Computed values

* NiMnO(PO<sub>4</sub>) (C2/c, #15): r2SCAN+U degree of spin polarisation of a current flowing in the best direction 0.0 %, maximum altermagnetic spin splitting 0.00 eV, average AM spin splitting 0.000 eV, energy gain of the most stable altermagnetic configuration over the lowest non-altermagnetic one -9.4 meV per magnetic atom
* defect chalcopyrite magnesium gallium selenide: DFT-HSE06 calculated bandgap 3.0 eV; vs experiment: band gap 2.96 eV (defect chalcopyrite-like, tetragonal, powder, 300 K, UV-Vis-NIR diffuse reflectance)
* PrFeSi<sub>2</sub> (Cmcm, #63): DFT-PBE (remark: 4f moments left out) magnetization M 0.0 μB per atom
* FeWO4 (F-43m): DFT-PBE mean atomic volume 26 A^3/atom; vs experiment: FeWO4 (P2/c): volume 11.13 Å³/atom (diffraction)
* Lu<sub>4</sub>Ta<sub>3</sub>Os<sub>9</sub> (Pm-3m, #221): DFT-r2SCAN modulus of rigidity (G) 111 GPa, E-modulus 286 GPa
* KAlO<sub>2</sub> (potassium aluminate) (Fd-3m, #227): DFT-r2SCAN optical dielectric constant calculated with r2SCAN 2.49
* Y<sub>2</sub>CoCu (Fm-3m, #225): DFT-PBE mean atomic volume 20 A^3/atom
* LiMgAlH<sub>6</sub> (P-42<sub>1</sub>m, #113): DFT-r2SCAN magnetization M 0.0 μB per atom
* SbSe<sub>7</sub>I (P-1, #2): r2SCAN+D4 calculated bandgap 0.9 eV
* LaPd<sub>2</sub>Be<sub>3</sub> (P6/mmm, #191): DFT-r2SCAN (remark: the magnetic order is undecided) magnetization M 0.1 μB per atom
* InAlO<sub>3</sub> (P6<sub>3</sub>/mmc, #194): DFT-HSE06 calculated bandgap 4.1 eV
* wurtz-stannite Li<sub>2</sub>CdSnS<sub>4</sub>: r2SCAN+rVV10 ΔE<sub>f</sub> -1.0 eV/atom